First-principles data

| crystal | space group | system | theory | calculated band gap [eV] | expt. |
|---|---|---|---|---|---|
| MgZn2O3 | Cm | -1% biaxial strain in the (010) plane | HSE06@PBE | 3.17 | MgZn2O3 (alloy, P63mc): band gap 3.99 eV (film, optical transmission) |